Computed values

We ran SCAN on calcium manganese oxide (Pnma, no. 62) and found that its E_form is -2.69 eV per atom. Experiment gives it a formation enthalpy of -1238 kJ/mol (powder).
We ran r²SCAN on KNiSb (Cmcm) and found that its atomic volume is 26.3 Å3/atom.
When Co3RhIn4 (Im-3m, no. 229) is calculated with r²SCAN, the crystal density is 9.65 g cm⁻³, the E_compound − E_competing phases is 188 meV/atom, the cohesive energy per atom is 3.66 eV per atom and the D(EF) is 0.36 per eV per atom.
When Cu4WSe5 (P2/c) is calculated with r2SCAN+rVV10 (remark: the magnetic order is undecided), the net magnetic moment μ is 0.01 μ_B/atom.
When the Li3GeS2 (10-15) surface (P-3m1, no. 164) is calculated with r²SCAN (remark: may be polar), the specific surface energy is 0.54 J/m^2.
When Sr4CaSi2 (C2/m, no. 12) is calculated with r²SCAN, the crystal density is 2.99 g cm⁻³, the E_compound − E_competing phases is 22 meV/atom, the cohesive energy per atom is 3.07 eV per atom and the D(EF) is 0.12 per eV per atom.
When GaMoO4 (C2/m) is calculated with r²SCAN, the theoretical band-gap energy is 0.92 eV.
We ran r2SCAN+U on FeZrF6 (P-1, no. 2) and found that its bulk modulus B0 is 9 GPa.
When Na3LiFe4O12 (R-3) is calculated with r²SCAN, the atomic volume is 10.5 Å3/atom.
We ran GGA-PBEsol on LaFeCoP2 (I-4m2) and found that its bulk modulus B0 is 139 GPa.
We ran r2SCAN+rVV10 on titanium(III) phosphide (P6_3/mmc, no. 194) and found that its crystal density is 4.16 g cm⁻³, its cohesive energy per atom is 5.52 eV per atom and its D(EF) is 0.736 per eV per atom. Experimentally, TiP (hexagonal, P63/mmc) has a density of 4.27 g/cm³ (theoretical density).
We ran diffusion Monte Carlo on cohesion (with LDA's fixed nodes) on KClF6 (R-3, no. 148) and found that its atomisation energy per atom calculated with diffusion QMC is 1.93 eV per atom.